DFT results

Compound, Space group, System, lab value, Theory, Remark, Formation energy per atom [eV per atom]
CoNi2Zn3, "P4/mmm, no. 123", -, -, DFT-LDA, doubtful: it includes the strain energy of another functional's geometry, -0.21
Li4TeSeS4, "C2/m, no. 12", -, -, r2SCAN+D3(BJ), doubtful: it includes the strain energy of another functional's geometry, -0.84
TaAu, P4/nmm, 2 + 2 superlattice, -, DFT-LDA, -, -0.11
CuInS2, "R3m, no. 160", -, "CuInS2 (I-42d): formation enthalpy = -222 kJ/mol (give or take 0.034, from 902 to 1,110 K, by Knudsen-cell mass spectrometry)", PET-OMat-S (machine-learned potential), -, -0.44
MgPb2Sn2S5, "R3m, no. 160", -, -, r2SCAN meta-GGA, -, -0.73
Ag2CdGeSe2Te2, Fmm2, -, -, MACE-MPA-0 (machine-learned potential), -, -0.26
MgTi2Pt2, "Immm, no. 71", -, -, revTPSS, -, -0.59
InAlS3, "Cmc21, no. 36", -, -, DFT-LDA, -, -0.93